Task: estimate the HSEsol result for monoclinic Au2Cl6ScTl in C2/m, #12.
Answer: theoretical minimum vertical gap between the valence and conduction bands 4.36 eV, theoretical band gap in the presence of spin-orbit coupling 4.05 eV, crystallographic density D_x 4.45 g/cm3 and energy above the convex hull of competing phases 77 meV per atom

Task: estimate the r2SCAN meta-GGA result for trigonal BaBi8O in P-3m1, #164.
Answer: net magnetization 0.00 Bohr magnetons per atom

Task: estimate the Meep, on r2SCAN+rVV10 result for monoclinic BaBi2O4 in C2/m, #12 (gap: own, wavelength: 193, period: 100, width: 30, height: 150).
Answer: extinction ratio of the wire grid at 193 nm 36.8 dB and wire-grid polarizer transmittance at 193 nm 28 %

Task: estimate the r2SCAN meta-GGA result for MoO3 in I23.
Answer: volume per atom 13.4 Å^3/atom
Experimentally, MoO3 (Pnma) has a volume of 12.68 Å³/atom (293 K, diffraction).